We ran r2SCANh+SOC on Ga₃AlP₂Sb₂ in Cmm2, No. 35 and found that its theoretical widest gap near the Fermi level is 0.900 eV and its theoretical gap between filled and empty levels is 0.900 eV. When Ba substituting for La in MgLa2ZrO6 in P21/c (1 in 8) is calculated with HSE06 hybrid DFT, the theoretical widest gap near the Fermi level is 4.563 eV, the theoretical gap between filled and empty levels is 1.388 eV, the net spin moment of the cell is 1 μB and the largest spin moment on one atom is 0.740 μB. When a C_{O} center (4-fold site) in wolframite-type indium vanadate (site fraction 1/32) is calculated with r2SCAN meta-GGA, the theoretical widest gap near the Fermi level is 1.223 eV and the theoretical gap between filled and empty levels is 1.223 eV. When a neutral Arᵢ center in RbHgBiBr₆ in P312, No. 149 (27-atom host supercell) is calculated with r2SCAN meta-GGA, the theoretical widest gap near the Fermi level is 2.874 eV and the theoretical gap between filled and empty levels is 2.874 eV. When InAl₂BP₄ in Pm, No. 6 is calculated with HSE06 hybrid DFT, the theoretical widest gap near the Fermi level is 1.274 eV and the theoretical gap between filled and empty levels is 1.274 eV. We ran HSE06 hybrid DFT on a neutral Cd_{P} center (next to 1 Ag, 3 Cd and 3 La) in LaAgCdP₂ in P3m1, No. 156 (30-atom host supercell) and found that its theoretical widest gap near the Fermi level is 0.357 eV and its theoretical gap between filled and empty levels is 0.000 eV. When Nb substituting for Ti in Zr2TiSiO8 in Cmm2 (1 in 4) is calculated with RS-DDH (remark: doubtful), the theoretical widest gap near the Fermi level is 2.093 eV. We ran HSE06 hybrid DFT on a neutral Hᵢ center in Cd₆S₅Se in P2/m, No. 10 (48-atom host supercell) and found that its theoretical widest gap near the Fermi level is 0.813 eV and its theoretical gap between filled and empty levels is 0.000 eV. When chalcopyrite ZGP is calculated with HSE06 hybrid DFT, the theoretical widest gap near the Fermi level is 1.936 eV and the theoretical gap between filled and empty levels is 1.936 eV. When ZnGeP2 (I-42d) is measured, the band gap is 2.05 eV (experimental pseudodirect gap quoted from Landolt-Börnstein). We ran mBEEF on Sc substituting for Ag in chalcopyrite AgAlS2 in I-42d (1 in 8) and found that its theoretical widest gap near the Fermi level is 2.632 eV and its theoretical gap between filled and empty levels is 0.000 eV. In experiments on undoped AgAlS2 (chalcopyrite, I-42d), the band gap is 3.13 eV. When Mo substituting for Si in monoclinic Cu2SiS3 in Cc (1 in 6) is calculated with HSE06 hybrid DFT, the theoretical widest gap near the Fermi level is 1.525 eV, the theoretical gap between filled and empty levels is 1.525 eV, the net spin moment of the cell is 2 μB and the largest spin moment on one atom is 1.283 μB. In experiments on undoped Cu2SiS3 (Cc), the band gap is 2.56 eV (powder). We ran r2SCAN meta-GGA on MgZrSi₂O₇ in C2, No. 5 and found that its theoretical widest gap near the Fermi level is 5.088 eV and its theoretical gap between filled and empty levels is 5.088 eV. We ran r2SCAN+D4 on a neutral Br vacancy (4-fold site) in KBr3 in R-3m (32-atom cell) and found that its theoretical widest gap near the Fermi level is 1.094 eV and its theoretical gap between filled and empty levels is 1.053 eV. We ran WC on RbO3I in R3m and found that its theoretical widest gap near the Fermi level is 2.723 eV and its theoretical gap between filled and empty levels is 2.723 eV. Experimentally, it has a band gap of 4.0 eV (powder). We ran HSE06 hybrid DFT on Pb8S3Se3Te2 in Pm and found that its theoretical widest gap near the Fermi level is 0.899 eV and its theoretical gap between filled and empty levels is 0.899 eV. When C₂NH₈Br in P2₁/m, No. 11 is calculated with HSE06+D3, the theoretical widest gap near the Fermi level is 6.231 eV and the theoretical gap between filled and empty levels is 6.231 eV. When a Se_{S} center in a sheet of YZnPS (site fraction 1/8) is calculated with r2SCAN+D3(BJ)-ATM, the theoretical widest gap near the Fermi level is 1.427 eV and the theoretical gap between filled and empty levels is 1.427 eV. When a B_{C} center in Tl₃CO₃F in P6₃/m, No. 176 (site fraction 1/4) is calculated with r2SCAN+rVV10 (remark: doubtful: the moment doesn't fit the electron count, so bands are partly filled on this k-mesh), the theoretical widest gap near the Fermi level is 1.729 eV and the theoretical gap between filled and empty levels is 0.000 eV. When zirconium monosulfide (ZrS) in I4₁md, No. 109 is calculated with HISS+SOC, the theoretical widest gap near the Fermi level is 0.392 eV and the theoretical gap between filled and empty levels is 0.392 eV. When ZrS (NaCl type, Fm-3m) is measured, the band gap is 0 eV (a metal, no gap). When 21R-silicon carbide in R3m, No. 160 is calculated with HLE16, the theoretical widest gap near the Fermi level is 2.552 eV and the theoretical gap between filled and empty levels is 2.552 eV. Experimentally, SiC (R3m) has a band gap of 2.86 eV (21R, exciton energy gap, at 4.2 or 6 K). We ran HSE06+D3(BJ) on bismuth selenoiodide (BiSeI) in P2₁/m, No. 11 and found that its theoretical widest gap near the Fermi level is 1.901 eV and its theoretical gap between filled and empty levels is 1.901 eV. In the lab, BiSeI (Pnma) shows an optical gap of 1.3 eV (light polarised E parallel to c). When In₃GaSe₄ in P1̄, No. 2 is calculated with r2SCAN+D3(BJ), the theoretical widest gap near the Fermi level is 0.438 eV and the theoretical gap between filled and empty levels is 0.438 eV. When a neutral Mn interstitial in FrMnO6At in P312 (27-atom cell) is calculated with HSE06 hybrid DFT (remark: not the ground state), the theoretical widest gap near the Fermi level is 0.606 eV, the theoretical gap between filled and empty levels is 0.551 eV, the net spin moment of the cell is 12 μB and the largest spin moment on one atom is 4.691 μB. When a Ga_{Sc} center in ScInF₄ in P1̄, No. 2 (site fraction 1/6) is calculated with HSE06 hybrid DFT, the theoretical widest gap near the Fermi level is 3.643 eV and the theoretical gap between filled and empty levels is 3.643 eV.